First-principles data

Task: estimate the r²SCAN+U result for rock-salt MnO [Fm-3m].
Answer: volume 11 Å³ per atom
Measurements on it find a volume of 10.97 Å³/atom (diffraction).

Task: estimate the RPBE result for andradite (Ca$_3$Fe$_2$Si$_3$O$_{12}$).
Answer: formation energy -2.4 eV per atom
As measured, it has a formation enthalpy of -5763.3 kJ/mol (andradite, 298 K, calorimetry and phase equilibria).

Task: estimate the diffusion Monte Carlo result for CaF2 [Fm-3m] (on the r2SCAN structure).
Answer: cohesive energy 5.41 eV per atom
As measured, CaF2 (Fm-3m) has a cohesive energy of 1548 kJ/mol.

Q: What does LDA give for Fe2P [P-62m]?
A: The spin moment of Fe is 1.13 μB.
Experiment gives Fe2P (P-62m) an ordered moment of 2.2 μB (for Fe, the largest, at the site with five P neighbours, by neutron diffraction).

Task: estimate the LAK result for La$_5$Ge$_3$ [P6$_3$/mcm].
Answer: spin moment of La 0.12 μB

Q: What does PBEsol give for ErFeO3 [Pnma] (remark: of the electrons alone, at long wavelengths)?
A: The refractive index is 4.01 and the birefringence is 0.383.

Task: estimate the B3LYP result for Bi$_2$Fe$_4$O$_9$ [Pbam] (remark: in its own antiferromagnetic order).
Answer: net magnetic moment 0.0 μB per atom

Q: What does revPBE+D3 give for CaCuP$_2$O$_7$ [P2$_1$/c]?
A: The spin moment of Cu is 0.65 μB.

Task: estimate the PBE result for eulytine-type Bi$_4$Ge$_3$O$_{12}$.
Answer: volume 16 Å³ per atom
In the lab, it shows a volume of 15.22 Å³/atom (diffraction).

Q: What does HSE06+D3 give for Pr$_3$Ga$_3$Ge$_2$O$_{10}$S$_3$ [P-62c]?
A: The formation energy is -2.3 eV per atom.

Task: estimate the PBEsol result for UB$_2$ [P6/mmm].
Answer: lattice constant a 3.054 Å and lattice constant c 3.986 Å
Experiment gives it a = 3.136, c = 3.988 Å (AlB2 type).

Task: estimate the PBEsol result for Heusler Ni$_2$TiIn.
Answer: formation energy -0.4 eV per atom
Experimentally, Ni2TiIn (Fm-3m) has a formation enthalpy of -114 kJ/mol (298 K, direct reaction calorimetry).

Task: estimate the BEEF-vdW result for NaBaP$_3$O$_9$ [P2$_1$2$_1$2$_1$].
Answer: formation energy -2.4 eV per atom

Q: What does r²SCAN0 give for CrSi [P2$_1$3]?
A: The volume is 13 Å³ per atom.
In the lab, CrSi (P213) shows a volume of 12.33 Å³/atom (diffraction).

Task: estimate the r²SCANh result for lorándite TlAsS$_2$.
Answer: lattice constant a 6.221 Å, lattice constant b 11.459 Å, lattice constant c 12.623 Å and cell angle β 104.76 degrees

Q: What does OFR2 give for Tl$_3$AsSe$_3$ [R3m]?
A: The lattice constant a is 9.876 Å and the lattice constant c is 7.083 Å.
When it is measured, a = 9.8, c = 7.08 Å.